## MoPt3 (Pm-3m)
AM05 results
volume: 14.9 Å³ per atom

## MoNb2C (molybdenum niobium carbide) (Cmcm)
PET-OMat-S (machine-learned potential) results
volume: 14.2 Å³ per atom

## dibarium trisilicate (C2/m)
MACE-MPA-0 (machine-learned potential) results
remark: without LO-TO splitting
top optical phonon: 1012 cm⁻¹

## Na2ZnBr4 (sodium zinc bromide) (Cmmm), +1% biaxial strain parallel to (001)
PET-MAD-S 1.6 (machine-learned potential) results
volume: 28.5 Å³ per atom
experiment: unstrained Na2ZnBr4 (Pnma): volume 29.81 Å³/atom (diffraction)

## Cd3HgSTe3 (R3m)
HSEsol results
calculated band gap: 0.00 eV

## α-cristobalite silica (P41212)
BEEF-vdW results
shear modulus (Hill average): 42.01 GPa
Young's modulus (Hill average): 72.93 GPa
elastic constant C11: 67.09 GPa
elastic constant C12: 3.56 GPa
elastic constant C13: -3.04 GPa
experiment: shear modulus 39.1 GPa (Hill average of Brillouin-scattering elastic constants), Young's modulus 65.2 GPa (low cristobalite), C11 59.4 GPa (Brillouin scattering), C12 3.8 GPa (single crystal, Brillouin scattering), C13 -4.4 GPa (Brillouin scattering)

## CdSb2 (cadmium antimonide) (Pa-3)
TPSS results
energy of formation: 0.16 eV per atom

## Rh5Co intermetallic (P-3m1)
DFT (r2SCAN) results
density of states within about 0.2 eV of the Fermi level: 1.182 states/eV per atom
spin polarisation near the Fermi level: -13.58 %
largest spin moment on one atom: 2.166 μB

## Sn3GeSe4 (P2/c)
rMS-RPBEl results
energy of formation: -0.26 eV per atom

## Pb5S2Se2Te (C2/m)
DFT-PBEsol results
volume: 28.4 Å³ per atom

## CH3N3O2S (P-1), ε = +3% along [001], all other strain components zero
DD-r2SCANH results
calculated band gap: 8.36 eV

## KLi2IrH6 (potassium lithium iridium hydride) (P-3m1)
DFT-PBEsol results
shear modulus (Hill average): 9.77 GPa
Young's modulus (Hill average): 25.56 GPa
elastic constant C11: 53.40 GPa
elastic constant C12: 10.15 GPa
elastic constant C13: -0.63 GPa

## MgCdZn4Te6 (magnesium cadmium zinc telluride) (P3m1)
GW (G0W0 from HSE06) results
calculated band gap: 2.30 eV

## Hf2NbS3Te3 (P3m1), -2% biaxial strain in the (0001) plane
rev-vdW-DF2 results
density of states within about 0.2 eV of the Fermi level: 0.535 states/eV per atom
mean in-plane stress, positive in tension: -2.528 GPa

## NiTaMo4 intermetallic (Cmmm)
DFT-PBEsol results
density of states within about 0.2 eV of the Fermi level: 1.111 states/eV per atom

## nickel titanate (R32), -4.5% biaxial strain parallel to (0001)
PBEsol+DMFT results
remark: not the ground state
largest lasting moment of a d shell in the paramagnet: 1.818 μB
largest instantaneous moment of a d shell: 1.876 μB